Computed values

DFT-r2SCAN gives HoCd3 (Cmcm) a states at the Fermi level of 0.43 per eV per atom.

DFT-r2SCAN predicts that Co₂NiPtAl₄ (R3̄m) has a nearest neighbours (Co–Al) of 2.46 Å, a nearest neighbours (Ni–Al) of 2.46 Å and a nearest neighbours (Pt–Al) of 2.55 Å.

r²SCAN+rVV10 predicts that K3Cu2PuCl9 (C2/m) has a net magnetic moment of 0.3 μB per atom.

DFT-r2SCAN predicts that B2 LiPd has a volume of 13 Å³ per atom. Experiment gives it a volume of 13.31 Å³/atom (diffraction).

r²SCAN+rVV10 gives Mn3Te2Se4 (P3m1) a net magnetic moment of 1.0 μB per atom.

DFT-r2SCAN predicts that Y₅ScSe₆ (C2/m) has an elastic constant (C44) of 67.0 GPa, an elastic constant (C55) of 65.7 GPa, an elastic constant (C66) of 42.0 GPa, an elastic constant (C15) of -33.8 GPa, an elastic constant (C25) of 34.0 GPa and an elastic constant (C35) of 0.3 GPa.

r²SCAN+U gives Ba₂LaWO₆ (C2/m) an elastic constant (C11) of 204 GPa, an elastic constant (C12) of 78.1 GPa, an elastic constant (C13) of 106 GPa, an elastic constant (C22) of 204 GPa, an elastic constant (C23) of 102 GPa and an elastic constant (C33) of 199 GPa.

r²SCAN+U predicts that Cs2TlNpCl6 (Pmmn) has an electrons per atom (filled shells, Cs 5p) of 6.0, a band centre from the valence band top (filled shells, Cs 5p) of -8.48 eV, an electrons per atom (filled shells, Tl 6s) of 1.9, a band centre from the valence band top (filled shells, Tl 6s) of -4.36 eV, an electrons per atom (filled shells, Tl 6p) of 0.7 and an electrons per atom (filled shells, Np 6d) of 1.7.